revPBE+D3 predicts that CdI2-type MnI₂ (remark: D3 may have made this false) has a Mn spin magnetic moment m_s of 4.38 Bohr magnetons. Measurements on it find an ordered moment of 4.6 μB (trigonal, for Mn, 1.3 K). BLYP gives monoclinic Na₂Ti₃O₇ in P2₁/m a top Γ-point phonon frequency ν_max with the long-range dipole-dipole (LO-TO) correction of 894 1/cm. PBE0 gives corundum-type Mg₄Nb₂O₉ a volume per atom of 11 Å³/atom. As measured, it has a volume of 10.79 Å³/atom (diffraction). BEEF-vdW predicts that orthorhombic Ag₈SiS₆ (remark: it relaxed far from the starting structure) has a volume per atom of 21 Å³/atom. In experiments on it, the volume is 19.59 Å³/atom (diffraction). r2SCANh gives monoclinic Ga₄SnSe₇ in Pc a lattice constant a of 7.635 angstrom, a cell length b of 6.737 angstrom, a lattice parameter c of 13.134 angstrom and a lattice parameter β of 106.43 deg. In experiments on it, a = 7.577, b = 6.666, c = 13.023 Å (293 K, X-ray diffraction, on the paper's own axes). SCAN gives AlB2-type CrB2 in P6/mmm (remark: in its own antiferromagnetic order) a net magnetic moment μ of 0.0 μB per atom. r2SCAN+D4 gives trigonal EuCd₂P₂ in P3̄m1 a Eu spin magnetic moment m_s of 6.83 Bohr magnetons. PET-OMat (a learned potential that was trained on PBE), at its own relaxed structure and not DFT's predicts that hexagonal Sc₅Ga₃ in P6₃/mcm has a volume per atom of 21 Å³/atom. HSE06+D3 gives vacancy-ordered double perovskite Rb2TeBr6 in Fm-3m a lattice constant a of 10.613 angstrom. Experiment gives it a = 10.774 Å (synchrotron powder X-ray diffraction). RPBE gives UO2 in Fm-3m a ΔE_f of -3.1 eV/atom. Measurements on it find a formation enthalpy of -1085 kJ/mol, or -3.7484 eV/atom (uraninite, 298.15 K, combustion calorimetry). GGA-PBEsol predicts that half-Heusler NbFeSb has a volume per atom of 17 Å³/atom. AM05 predicts that helvine (Be₃Mn₄Si₃O₁₂S) has a polycrystalline shear modulus G of 44.1 GPa, an isotropic Young's modulus of 117 GPa, a ν (polycrystalline) of 0.329, an elastic tensor component C11 of 160 GPa, an elastic tensor component C12 of 91.1 GPa and an elastic tensor component C13 of 91.1 GPa. r2SCAN0 predicts that HgIn2Te4 in I-42m has a polycrystalline shear modulus G of 15.6 GPa, an isotropic Young's modulus of 39.6 GPa, a ν (polycrystalline) of 0.269, an elastic tensor component C11 of 42.7 GPa, an elastic tensor component C12 of 27.1 GPa and an elastic tensor component C13 of 19.9 GPa. In experiments on HgIn2Te4 (I-42m), the C11 is 43.1 GPa (defect stannite, single crystal, ultrasonic pulse superposition), the C12 is 25.4 GPa (defect stannite, single crystal, 77 K or room temperature, ultrasonic pulse superposition) and the C13 is 21.8 GPa (defect stannite, single crystal, ultrasonic pulse superposition). PBE+D3 gives L12 ScAl₃ a volume per atom of 17 Å³/atom. BEEF-vdW gives Na2In2SiS6 in Cc a ΔE_f of -0.9 eV/atom. r2SCAN+rVV10 gives Mn4Nb2O9 in P-3c1 a ΔE_f of -2.5 eV/atom. HSE06 with spin-orbit coupling predicts that rocksalt RbCl in Fm3̄m (based on the r²SCAN-rVV10 crystal structure) has a theoretical band gap of 6.3 eV. In experiments on it, the band gap is 8.3 eV. revTPSS predicts that cubic Ag₃PO₄ in P4̄3n has a volume per atom of 14 Å³/atom. In experiments on it, the volume is 13.68 Å³/atom (diffraction). vdW-DF-cx gives orthorhombic Ba₂InSbSe₅ in Cmc2₁ a theoretical band gap of 0.7 eV. In the lab, Ba2InSbSe5 (Cmc21) shows a band gap of 1.92 eV (powder). HSE gives orthorhombic BaBr₂ a ΔE_f of -2.4 eV/atom. In experiments on it, the formation enthalpy is -750 kJ/mol, or -2.6 eV/atom. rVV10 predicts that MgFe2O4 in Imma has an incompressibility of 154 GPa. Measurements on MgFe2O4 (spinel, Fd-3m) find a bulk modulus of 170.5 GPa (300 K, powder XRD equation of state). GGA-PBE gives AlO(OH) in Pmn21 a ΔE_f of -2.2 eV/atom. As measured, AlO(OH) (boehmite, Cmcm) has a formation enthalpy of -1000 kJ/mol (298 K). LAK predicts that cubic Li₂ZnGe in F4̄3m has a volume per atom of 15 Å³/atom. When it is measured, the volume is 14.28 Å³/atom (diffraction). HSEsol predicts that orthorhombic CrOCl in Pmmn has a theoretical smallest valence-to-conduction band separation at the same k-point of 3.49 eV. Experiment gives it a band gap of 3.2 eV.